First-principles data

crystal; symmetry; case; functional; remark; result; observed
Ag4NpO5; I4/m, No. 87; -; SevenNet-0 (machine-learned potential); -; "elastic constant C44 14.29 GPa; Poisson's ratio (Hill average) 0.391; longitudinal speed of sound in a polycrystal 3.091 km/s; transverse speed of sound in a polycrystal 1.310 km/s; elastic Debye temperature 177.4 K"; -
IrRh5Al8; P2/m, No. 10; under biaxial strain of +1.5% in the (001) plane; optB88-vdW; -; density of states within about 0.4 eV of the Fermi level 0.428 states/eV per atom; -
GeSiO4; Cmmm, No. 65; -; rigid-ion Morse (force field); -; "shear modulus (Hill average) 150.4 GPa; Young's modulus (Hill average) 385.6 GPa; Poisson's ratio (Hill average) 0.282; longitudinal speed of sound in a polycrystal 9.815 km/s; transverse speed of sound in a polycrystal 5.409 km/s; elastic Debye temperature 867.1 K"; -
CrCo2Ge; Fm-3m; -4.5% biaxial strain in the (110) plane; LDA; -; "density of states within about 0.2 eV of the Fermi level 0.949 states/eV per atom; mean Fermi velocity 1.576 10⁵ m/s; spin polarisation near the Fermi level 34.55 %; largest spin moment on one atom 1.795 μB; magnetocrystalline anisotropy (positive for an easy axis) 0.008 meV/atom; magnetocrystalline anisotropy per volume (positive for an easy axis) 0.116 MJ/m³"; -
LiReO4; I41cd, No. 110; -; HSE; doubtful; mean electron effective mass 5.01 electron masses; -
zinc-blende SiSn; -; under biaxial strain of -0.75% in the (111) plane; PBEsol+SOC; -; theoretical band gap 0.31 eV; -
Ru2NiAl4; R-3m, No. 166; -; vdW-DF3-opt1; -; volume 14.3 Å³ per atom; -
Nb2VN3; R32; +2.4% uniaxial strain along [1-100], other dimensions held; r²SCAN; -; "mean distance to the nearest neighbour 2.174 Å; shortest distance from V to its first shell of neighbours 2.175 Å; longest distance from V to its first shell of neighbours 2.204 Å"; -
CaAg2GeO4; I222, No. 23; cell parameters taken from SrAg2GeO4; GGA-PBEsol; -; "reflectance at 589 nm 17.68 %; refractive index at 589 nm 2.404; extinction coefficient at 589 nm 0.306; refractive index at 193 nm 1.822; extinction coefficient at 193 nm 0.979"; -
TaMoAsBi; Imm2, No. 44; -; r²SCAN; -; "density of states within about 0.2 eV of the Fermi level 0.659 states/eV per atom; mean Fermi velocity 3.851 10⁵ m/s"; -
C3H5AuClN; P21/m, No. 11; under an applied pressure of 2 GPa; rVV10; -; lowest optical phonon at the zone centre (negative if imaginary) 37.52 cm⁻¹; -
HfSn4S8Se2; P3m1; -; rev-vdW-DF2; -; formation energy -0.70 eV per atom; -
TiAu2Al; P4/mmm, No. 123; -; PBEsol+SOC; -; net magnetic moment 0.24 μB per atom; -
Pd4Mn5; Immm, No. 71; -; MACE-MPA-0 (machine-learned potential); not the ground state; bulk modulus 90 GPa; -
InGaTe3; P61; -; HSE; -; theoretical smallest direct gap 1.776 eV; -
TaV2WTe8; Imm2, No. 44; cell parameters taken from TaNb2WTe8; r2SCAN+rVV10; -; net magnetic moment 0.18 μB per atom; -
LaBiS; P4/nmm, No. 129; under biaxial strain of -1.6% in the (001) plane; r²SCAN; -; volume 27.4 Å³ per atom; -
Cd2Fe2Ge2N; C2/m, No. 12; -; GGA-PBEsol; -; volume 15.2 Å³ per atom; -
Ni3AuSn2; P6/mmm; -; EV93; doubtful; density of states within about 0.2 eV of the Fermi level 0.613 states/eV per atom; -
MnS; P42/mnm; -; GGA-PBEsol; doubtful; mean electron effective mass 1.75 electron masses; -
Rh3In4; R-3m; -; PET-OMat-S (machine-learned potential); -; formation energy -0.38 eV per atom; -
güggenite (MgCu2O3); -; -0.5% uniaxial deformation along [100]; optPBE-vdW; -; volume 10.4 Å³ per atom; unstrained MgCu2O3 (Pmmn): volume = 9.94 Å³/atom (diffraction)
HfSTe; F-43m, No. 216; -; r²SCAN; -; "lattice constant a 11.07 Å; density 6.618 g/cm³; mean distance to the nearest neighbour 2.668 Å"; -
C5H13Cl3N2Zn; P21, No. 4; under an applied pressure of 6 GPa; r2SCAN+D3(BJ); -; theoretical smallest direct gap 6.150 eV; -
CsKBi3; Fmmm; -; r²SCAN; -; volume 46.2 Å³ per atom; -
AgAlS2; P3m1, No. 156; -; GGA-PBEsol; -; volume 17.9 Å³ per atom; volume = 18.14 Å³/atom (diffraction)
Sc2CI2; P-3m1, No. 164; -; HSE06+D3; -; theoretical smallest direct gap 1.978 eV; -
MoMnCu6; P-6m2, No. 187; -; N12; not the ground state; net magnetic moment 0.47 μB per atom; -
Ni8CuAu3; P-6m2; -; PET-OMat-S (machine-learned potential); -; lowest optical phonon at the zone centre (negative if imaginary) -76.80 cm⁻¹; -
Ni4Au2Ag3; C2/m, No. 12; cell parameters taken from Pd4Au2Ag3; GGA-PBEsol; -; theoretical band gap 0.00 eV; -
HfTa2Te6; C2/m, No. 12; under an applied pressure of 2 GPa; rev-vdW-DF2; -; density of states within about 0.2 eV of the Fermi level 0.549 states/eV per atom; -
SbGaSe2Te; Cm; -; PET-OMAD-S (machine-learned potential); doubtful: it includes the strain energy of another functional's geometry; formation energy -0.24 eV per atom; -